Simulation summary

[GGA-PBEsol] rhombohedral perovskite lanthanum gallate: V/N = 12 Å³ per atom; vs experiment: volume = 11.91 Å³/atom (diffraction)
[PBEsol+D3(BJ)+U] Be3ZnSTeSe2 (Cm): electron effective mass m* = 0.32 m0
[HSE06 hybrid DFT] (10-10)-oriented ordered Hg0.5Zn0.5Se surface (P6_3mc), 7.2 Å slab: calculated minimum direct energy gap = 1.521 eV
[rev-vdW-DF2] germanium carbide (P-6m2), two-dimensional structure, number of layers: 1: lowest optical phonon frequency at Γ (imaginary shown as negative) = 286.1 cm⁻¹